Computed values

HgAg2GeTe2S2 [C2, #5]
functional: r2SCAN+rVV10
heat of formation: -0.17 eV/atom

Al4Nb [I4/m, #87]
functional: DFT-r2SCAN
heat of formation: -0.26 eV/atom

PS2 [P-3m1, #164]
functional: optB86b-vdW
heat of formation: -0.07 eV/atom

Hf4O5N2 [I4cm]
functional: DFT-r2SCAN
heat of formation: -3.10 eV/atom

NiBiO3 [P-1, #2]
functional: r2SCAN+U
heat of formation: -1.19 eV/atom

pyrite-type ZnS2
functional: DFT-r2SCAN
heat of formation: -0.51 eV/atom

MnPtAl [P63/mmc]
functional: DFT-r2SCAN
heat of formation: -0.83 eV/atom

Be2GeSiP4 [I-4]
functional: DFT-r2SCAN
heat of formation: -0.40 eV/atom

tetragonal Mo5Si3 [I4/mcm, #140]
functional: DFT-PBEsol
heat of formation: -0.31 eV/atom
experimental value: formation enthalpy -285 kJ/mol (298 K)

Sn2Co3V2 [I4/mmm, #139]
functional: DFT-r2SCAN
heat of formation: 0.02 eV/atom

perovskite TiGdO3
functional: DFT-r2SCAN
heat of formation: -3.49 eV/atom

NbAgO3 [R3c, #161]
functional: DFT-r2SCAN
heat of formation: -2.09 eV/atom

Al2AuRbTe4 [C2/c, #15]
functional: DFT-r2SCAN
heat of formation: -0.61 eV/atom

BiLaCa3Te3 [P4/mmm, #123]
functional: DFT-r2SCAN
heat of formation: -1.72 eV/atom

WO3 [P2_1, #4]
functional: DFT-r2SCAN
heat of formation: -2.31 eV/atom
experimental value: WO3 (P21/c): formation enthalpy -842.9 kJ/mol

As5Te4 [P-3m1]
functional: vdW-DF-cx
heat of formation: 0.05 eV/atom

Cr2Ca3O8 [C2/c, #15]
functional: DFT-HSE06
heat of formation: -2.41 eV/atom

InAs [Pa-3, #205]
functional: r2SCAN+rVV10
heat of formation: -0.26 eV/atom
experimental value: InAs (F-43m): formation enthalpy -60 kJ/mol (298 K, thermochemical tables)

LiK7Te [P-6m2, #187]
functional: DFT-r2SCAN
heat of formation: -0.39 eV/atom

Nb2TiMgO8 [P2, #3], spin-restricted
functional: DFT-r2SCAN
heat of formation: -3.07 eV/atom

ordered Mg0.25Zn0.75 [Pm-3m, #221]
functional: DFT-PBEsol
heat of formation: -0.03 eV/atom

In2Sc4O9 [P-3c1, #165]
functional: DFT-HSE06
heat of formation: -2.98 eV/atom

Bi3S4Cl [P2_1/m, #11]
functional: DFT-r2SCAN
heat of formation: -0.53 eV/atom

NH4Na2Tl3Be2InAlF14 [P1]
functional: r2SCAN+rVV10
heat of formation: -2.53 eV/atom

Sn2HgAs2 [Pnnm, #58]
functional: r2SCANh
heat of formation: -0.05 eV/atom

LuZrCo4 [F-43m]
functional: DFT-PBEsol
heat of formation: -0.32 eV/atom

SnTm2S5 [Imm2, #44]
functional: DFT-HSE06
heat of formation: -1.58 eV/atom

Zn4Se3S [P-43m]
functional: r2SCAN+rVV10
heat of formation: -0.86 eV/atom

Hf4BN3 [Pm-3m, #221]
functional: DFT-r2SCAN
heat of formation: -1.67 eV/atom

LiGa6Ge [R-3m], no spin
functional: r2SCAN+rVV10
heat of formation: -0.11 eV/atom

Ti4BiAgBa2O12 [Amm2, #38]
functional: r2SCANh
heat of formation: -2.88 eV/atom

ZnCuSe2 [R3m, #160]
functional: DFT-r2SCAN
heat of formation: -0.50 eV/atom